Simulation summary

wulfenite (lead(II) molybdate) / r2SCAN+rVV10 / cell volume per atom: 15 Å³/atom [expt.: volume 14.88 Å³/atom (diffraction)]
tetragonal GaAg₂SrGe [I4mm, no. 107] / MS0 / cell volume per atom: 21 Å³/atom
CaYC4 [Cmmm] / HSEsol / cell volume per atom: 14 Å³/atom
cubic tetrafluorosilane [I4̄3m, no. 217] / PET-OMat-S+D3(BJ) (machine-learned potential) / cell volume per atom: 16 Å³/atom [expt.: volume 15.83 Å³/atom (diffraction)]
monoclinic HfY₂N₃ [C2/m, no. 12] / SCAN+rVV10 / cell volume per atom: 13 Å³/atom
tetragonal Ga₃BAs₄ [P4̄m2, no. 115] / PET-MAD-S 1.6+D3(BJ) (machine-learned potential) / cell volume per atom: 20 Å³/atom
Zr6NiInGa [P-6] / HSE12 / cell volume per atom: 21 Å³/atom
Ti2PtCuAl2 [P-6m2] / GGA-PBEsol / cell volume per atom: 15 Å³/atom